| compound | symmetry | case | measured | theory | remark | result |
|---|---|---|---|---|---|---|
| In5AlN6 | Pmm2 | - | - | GFN1-xTB (tight binding) | - | lowest zone-centre optic mode frequency (negative when imaginary) 53.46 1/cm |
| Ag2S | Fm-3m | - | - | PBEsol | doubtful | compression modulus 82 GPa |
| Ta3VC2 | P63/mmc | - | - | AM05 | - | mean density of states in a window of roughly ±0.4 eV centred on EF 0.748 states/eV per atom; largest on-site spin moment 0.000 μ_B |
| GeSi5 | Imm2 | at 6 GPa | - | GFN1-xTB (tight binding) | - | lowest zone-centre optic mode frequency (negative when imaginary) 88.33 1/cm |
| CuGa5Te8 | P-42m | - | - | PET-OMat-S+D3(BJ) (machine-learned potential) | - | volume per atom 29.4 Å^3/atom |
| CdAl2HfO6 | P-3m1 | biaxial ε∥ = -1.5%, (0001) plane | - | PBEsol | - | strain energy per atom 3.545 meV/atom; ⟨σ∥⟩ (tension positive) -3.396 GPa |
| SnSi3O8 | C2 | - | - | SevenNet-0 (machine-learned potential) | - | volume per atom 16.5 Å^3/atom |
| SrAl2HfO6 | P4/mmm | - | - | MACE-MPA-0 (machine-learned potential) | without LO-TO splitting | highest optical phonon frequency at Γ 827 1/cm |
| KCu2NbSe4 | Ama2 | P = 1 GPa | - | PW91 | doubtful | hole conductivity effective mass (directional harmonic mean) 1.019 m_e |
| Y2InGaS6 | P-6m2 | - | - | MACE-MPA-0+D3(BJ) (machine-learned potential) | - | single-crystal elastic constant C44 31.77 GPa |
| R-Nb2O5 | C2/m | [010] axis strained uniaxially by +1.5% | unstrained Nb2O5 (C2/m): volume 14.64 Å³/atom (diffraction) | PBE | - | volume per atom 14.5 Å^3/atom |
| ReCoP | Pnma | +3.38% shear strain between [010] and [100] | - | CHGNet 0.3.0 (machine-learned potential) | doubtful: it relaxed to a cell whose proportions differ from the given one's by over 8% | strain energy per atom 0.063 meV/atom; tangential stress 0.022 GPa |